HSE03 gives Ge3Si3N8 (P31c) a theoretical largest energy gap near the Fermi level of 4.618 eV and a theoretical HOMO-LUMO energy gap ΔEHL of 4.618 eV. HSE06@PBE predicts that AlB5N6 (Cm) has a theoretical largest energy gap near the Fermi level of 3.836 eV and a theoretical HOMO-LUMO energy gap ΔEHL of 3.836 eV. r²SCAN gives an isolated sheet of HfSSe a theoretical largest energy gap near the Fermi level of 1.072 eV and a theoretical HOMO-LUMO energy gap ΔEHL of 1.072 eV. HSE06@PBE gives the neutral V_S defect (site 1 of 2) in InS (R3m) (28-atom supercell) a theoretical largest energy gap near the Fermi level of 1.499 eV and a theoretical HOMO-LUMO energy gap ΔEHL of 1.499 eV. Experimentally, undoped InS (orthorhombic, Pnnm) has a band gap of 2.11 eV (single crystal, 10 K, optical absorption). r²SCAN predicts that the neutral P_Ga defect in GaAl2P3 (P3m1) (24-atom supercell) has a theoretical largest energy gap near the Fermi level of 0.656 eV and a theoretical HOMO-LUMO energy gap ΔEHL of 0.000 eV. HSE06@PBE predicts that β-Si3N4 has a theoretical largest energy gap near the Fermi level of 5.727 eV and a theoretical HOMO-LUMO energy gap ΔEHL of 5.727 eV. When Si3N4 (amorphous) is measured, the band gap is 5.0 eV (stoichiometric). HSE gives the neutral Si_C defect in GeSiC2 (P-4m2) (32-atom supercell) a theoretical largest energy gap near the Fermi level of 1.619 eV and a theoretical HOMO-LUMO energy gap ΔEHL of 1.619 eV. HSE gives the Bi_Si defect (site 2 of 2) in SiO2 (I-4m2) (dopant: Bi, 20%) a theoretical largest energy gap near the Fermi level of 3.908 eV, a theoretical HOMO-LUMO energy gap ΔEHL of 1.527 eV, a total spin moment per cell of 1 Bohr magnetons and a maximum local spin moment of 0.208 Bohr magnetons. In the lab, undoped SiO2 (amorphous, fused silica) shows a band gap of 8.9 eV. HSE06@PBE predicts that LiAgAu2I8 (P-1) has a theoretical largest energy gap near the Fermi level of 2.131 eV and a theoretical HOMO-LUMO energy gap ΔEHL of 0.930 eV. GGA-PBE gives the Fe_Ga defect (site 1 of 3) in InGaP2 (P3m1) (1 in every 9 substituted) (remark: doubtful: the moment doesn't fit the electron count, so bands are partly filled on this k-mesh) a theoretical largest energy gap near the Fermi level of 0.215 eV and a theoretical HOMO-LUMO energy gap ΔEHL of 0.000 eV. As measured, undoped Ga0.5In0.5P (alloy, F-43m) has a band gap of 1.85 eV (direct). PBE0 gives CaAs2O6 (P-31m) a theoretical largest energy gap near the Fermi level of 6.409 eV and a theoretical HOMO-LUMO energy gap ΔEHL of 6.409 eV. GGA-PBEsol predicts that Si2N2O (Cmc21) has a theoretical largest energy gap near the Fermi level of 4.936 eV and a theoretical HOMO-LUMO energy gap ΔEHL of 4.936 eV. r2SCAN+rVV10 gives the Pb_Cu defect in CuGaSiO4 (Cc) (1 in every 6 substituted) a theoretical largest energy gap near the Fermi level of 0.802 eV and a theoretical HOMO-LUMO energy gap ΔEHL of 0.000 eV. HSE06@PBE gives a neutral O interstitial in HfZrSi2O8 (I-4m2) (36-atom cell) a theoretical largest energy gap near the Fermi level of 6.204 eV and a theoretical HOMO-LUMO energy gap ΔEHL of 6.204 eV. DFT-LDA predicts that InAlGa2O6 (P1) has a theoretical largest energy gap near the Fermi level of 2.036 eV and a theoretical HOMO-LUMO energy gap ΔEHL of 2.036 eV. HSEsol predicts that the Cl_O defect (next to 1 Ti and 2 Zr) in ZrTiO4 (Pmc21) (1 in every 16 substituted) has a theoretical largest energy gap near the Fermi level of 3.073 eV, a theoretical HOMO-LUMO energy gap ΔEHL of 1.272 eV, a total spin moment per cell of 1 Bohr magnetons and a maximum local spin moment of 0.262 Bohr magnetons. When undoped ZrTiO4 (alloy, Pbcn) is measured, the band gap is 3.65 eV (diffuse reflectance at room temperature). SCAN predicts that the neutral V_Ga defect (site 1 of 2) in Ga2AlN3 (P3m1) (24-atom supercell) (remark: doubtful) has a theoretical largest energy gap near the Fermi level of 0.666 eV. In experiments on Ga2AlN3 (alloy, P63mc), the band gap is 4.09 eV (film, photoluminescence peak). r²SCAN predicts that Si substituting for As in RbKAs2F12 (P-1) (1 in 4) has a theoretical largest energy gap near the Fermi level of 5.961 eV and a theoretical HOMO-LUMO energy gap ΔEHL of 0.252 eV. HSE06@PBE predicts that the neutral O_i defect in GaAl3As4 (Pm) (32-atom supercell) has a theoretical largest energy gap near the Fermi level of 1.831 eV and a theoretical HOMO-LUMO energy gap ΔEHL of 1.831 eV. Measurements on undoped Ga0.25Al0.75As (alloy, F-43m) find a band gap of 2.0 eV (300 K, indirect, Schottky barrier photoresponse). r²SCAN predicts that the neutral V_Mg defect (4-fold site) in Mg2Sn3O8 (P63mc) (26-atom supercell) has a theoretical largest energy gap near the Fermi level of 1.971 eV and a theoretical HOMO-LUMO energy gap ΔEHL of 0.702 eV. HSEsol predicts that GaAl3N4 (Pmc21) has a theoretical largest energy gap near the Fermi level of 4.713 eV and a theoretical HOMO-LUMO energy gap ΔEHL of 4.713 eV. Measurements on Al0.75Ga0.25N (alloy, wurtzite, P63mc) find a band gap of 5.25 eV (film, 300 K, deep-UV photoluminescence). HSE gives the O_F defect (2-fold site) in KNaMg2F6 (P4/mmm) (dopant: O, 8.33%) a theoretical largest energy gap near the Fermi level of 5.495 eV, a theoretical HOMO-LUMO energy gap ΔEHL of 0.000 eV, a total spin moment per cell of 1 Bohr magnetons and a maximum local spin moment of 0.771 Bohr magnetons. AM05 predicts that BaSrTi2O6 (P4mm) has a theoretical largest energy gap near the Fermi level of 1.742 eV and a theoretical HOMO-LUMO energy gap ΔEHL of 1.742 eV. Experimentally, Ba0.5Sr0.5TiO3 (alloy, Pm-3m) has an optical gap of 3.05 eV (film, spin-coated at 5500 rpm on Si, annealed at 850 C, Tauc plot from reflectance). HSE predicts that SrTiO3 (P4/mmm) (under +1.5% of biaxial strain in the (001) plane) has a theoretical largest energy gap near the Fermi level of 3.271 eV and a theoretical HOMO-LUMO energy gap ΔEHL of 3.271 eV. Experiment gives unstrained SrTiO3 (Pm-3m) a band gap of 3.2 eV (298 K). HSEsol gives trigonal Se a theoretical largest energy gap near the Fermi level of 1.018 eV and a theoretical HOMO-LUMO energy gap ΔEHL of 1.018 eV. Experimentally, it has a band gap of 1.79 eV (hexagonal, polycrystal, 298 K, indirect, from fit to absorption edge, photovoltaic absorption edge). r2SCAN+rVV10 predicts that the neutral V_Ni defect in Na2NiO2 (Immm) (35-atom supercell) has a theoretical largest energy gap near the Fermi level of 1.165 eV and a theoretical HOMO-LUMO energy gap ΔEHL of 0.017 eV. PBE0 predicts that TiSiC2 (P3m1) has a theoretical largest energy gap near the Fermi level of 2.425 eV and a theoretical HOMO-LUMO energy gap ΔEHL of 2.425 eV. GGA-PBE predicts that Sc8InGaAl2N12 (P-1) has a theoretical largest energy gap near the Fermi level of 0.806 eV and a theoretical HOMO-LUMO energy gap ΔEHL of 0.806 eV. PW91 gives the Ge_Hf defect (site 1 of 2) in ZrHf3O8 (P-4m2) (1 in every 6 substituted) a theoretical largest energy gap near the Fermi level of 3.495 eV and a theoretical HOMO-LUMO energy gap ΔEHL of 3.495 eV. GGA-PBE gives Y6O8Cl (P-1) (pair arrangement: intermediate) a theoretical largest energy gap near the Fermi level of 3.465 eV and a theoretical HOMO-LUMO energy gap ΔEHL of 0.451 eV. r²SCAN gives In substituting for Ge in Sn2GeSi5 (P-42m) (1 in 4) a theoretical largest energy gap near the Fermi level of 0.555 eV and a theoretical HOMO-LUMO energy gap ΔEHL of 0.000 eV. GGA-PBE gives HfTi3O8 (P2/m) a theoretical largest energy gap near the Fermi level of 1.963 eV and a theoretical HOMO-LUMO energy gap ΔEHL of 1.963 eV.